Computed values

formula  symmetry  system  functional  remark  result  expt.
Y$_{2}$MgGeO$_{6}$  R$\bar{3}$, rhombohedral  -  BLYP  -  calculated minimum direct band gap 5.066 eV  -
ZnCa$_{3}$O$_{4}$  Cmmm, orthorhombic  -  DD-RSH-CAM  -  calculated minimum direct band gap 6.125 eV  -
Sn2Ge2STe3  R3m  -  DFT-HSE06  -  calculated minimum direct band gap 0.817 eV  -
Zn$_{2}$Mg$_{2}$S$_{3}$Te  P3m1, trigonal  -  GW (G0W0 from HSE06)  -  calculated minimum direct band gap 1.888 eV  -
Na2SICl3Br2  Fmm2  -  DD-r2SCANH  -  calculated minimum direct band gap 2.947 eV  -
BaMgSbH  P3m1  -  DFT-PBEsol  -  calculated minimum direct band gap 1.881 eV  -
TaBi$_{2}$NaO$_{6}$  R3, rhombohedral  biaxially strained by -1.5% in the (10$\bar{1}$0) plane  DFT-HSE06  -  calculated minimum direct band gap 4.278 eV  -
GeSn$_{2}$S$_{2}$Se$_{4}$  P3m1, trigonal  keeping the NbSn$_{2}$S$_{2}$Se$_{4}$ lattice  TASK  -  calculated minimum direct band gap 1.067 eV  -
SnHfSi2O8  C2/m  on the lattice of SnGeSi2O8  DFT-PBEsol  -  calculated minimum direct band gap 3.546 eV  -
In2PbBr2I2  C2/m  +2.4% biaxial strain in the (100) plane  M05  -  calculated minimum direct band gap 3.128 eV  -
ZnLiCsF$_{6}$  P312, trigonal  applied [11$\bar{2}$0]–[1$\bar{1}$00] shear of +1.5%  DFT-HSE06  doubtful  calculated minimum direct band gap 0.484 eV  -
ZrHfBa$_{2}$O$_{6}$  P4/mmm, tetragonal  biaxially strained by -1.6% in the (001) plane  HLE17  -  calculated minimum direct band gap 3.820 eV  -
Al4P3Sb  Amm2  -2.4% uniaxial strain along [100]  DFT-HSE06  -  calculated minimum direct band gap 0.897 eV  -
SnGeSe4  C2/m  -  N12-SX  -  calculated minimum direct band gap 1.128 eV  -
YScCSe  P-3m1  -  DFT-HSE06  doubtful  calculated minimum direct band gap 1.114 eV  -
Hf3SnO8  I-42m  -  TASK  -  calculated minimum direct band gap 5.535 eV  -
ScLiK$_{2}$I$_{2}$Br$_{4}$  I4/m, tetragonal  -  DFT-HSE06  -  calculated minimum direct band gap 4.128 eV  -
CoAsO$_{4}$  C2/m, monoclinic  -  HSE06+D3(BJ)  -  calculated minimum direct band gap 4.619 eV  -
ordered In$_{0.2}$Al$_{0.8}$Sb  I$\bar{4}$, tetragonal  -  TASK  -  calculated minimum direct band gap 2.371 eV  -
Au$_{2}$Cs$_{3}$I  Immm, orthorhombic  -1% [001] uniaxial strain  TASK  -  calculated minimum direct band gap 4.939 eV  -
B$_{4}$N$_{2}$PAs  P3m1, trigonal  -  HISS  doubtful  calculated minimum direct band gap 1.238 eV  -
wurtzite BeO  -  4 GPa  DD-r2SCANH  -  calculated minimum direct band gap 11.72 eV  BeO (P63mc) at ambient pressure: band gap = 10.5 eV (300 K, average over anisotropy)
cubic BAs  -  +1.5% [001] uniaxial strain  HISS  -  calculated minimum direct band gap 4.467 eV; strain energy E$_{s}$ 2.724 meV/atom; uniaxial stress (+ tensile, − compressive) 4.355 GPa  unstrained BAs (F-43m): smallest direct gap = 4.12 eV (298 K, ellipsometry)
ScGe2TaO6  Amm2  -  sX-LDA  -  calculated minimum direct band gap 3.828 eV  -
ordered AlAs$_{0.5}$Sb$_{0.5}$  Pmn2$_{1}$, orthorhombic  4.5 GPa  AK13  -  calculated minimum direct band gap 1.745 eV  -
GaIn$_{4}$AsSb$_{4}$  Imm2, orthorhombic  3 GPa  DFT-r2SCAN  -  calculated minimum direct band gap 0.173 eV  -
Sc$_{2}$Sr$_{2}$O$_{5}$  C2/m, monoclinic  -  revM06  -  calculated minimum direct band gap 6.829 eV  -
MoScN$_{3}$  Ama2, orthorhombic  keeping the YMoN$_{3}$ lattice  DFT-r2SCAN  -  calculated minimum direct band gap 0.932 eV  -
AlSb  F$\bar{4}$3m, cubic  biaxially strained by +2% in the (111) plane  DFT-HSE06  -  calculated minimum direct band gap 1.758 eV  unstrained AlSb (F-43m): smallest direct gap = 2.39 eV (extrapolated to 0 K)
Al$_{2}$ScN$_{3}$  I$\bar{4}$m2, tetragonal  5 GPa  WC  -  calculated minimum direct band gap 2.332 eV  -
K$_{2}$TeBr$_{4}$I$_{2}$  I4/m, tetragonal  -  DFT-PBEsol  -  calculated minimum direct band gap 2.107 eV  -
ordered W$_{0.75}$Mo$_{0.25}$Se$_{2}$  P$\bar{6}$m2, hexagonal  biaxially strained by -1.2% in the (0001) plane  DFT-HSE06  -  calculated minimum direct band gap 1.786 eV  -